Computed values

Experiment gives CuInSe2 (I-42d) a volume of 24.29 Å³/atom (diffraction). At the PBEsol+U level, chalcopyrite copper indium diselenide shows a cell volume per atom of 24.3 Å³ per atom.
According to PET-MAD-S 1.6 (machine-learned potential), ZnBeS2 (space group Pmn21) (remark: without LO-TO splitting) has a highest phonon wavenumber at q = 0 (without LO–TO splitting) of 588 cm-1.
According to HSE06, Ti2BaKO6 (space group Fm-3m) has a D(E) averaged from about 0.2 eV below to about 0.2 eV above E_F of 0.226 states/eV per atom, a spin polarization P close to the Fermi level of -100 % and a maximum local spin moment of 0.202 μB.
At the TASK level, InScSe2 (space group P63/mmc) shows a computed direct band gap of 1.509 eV.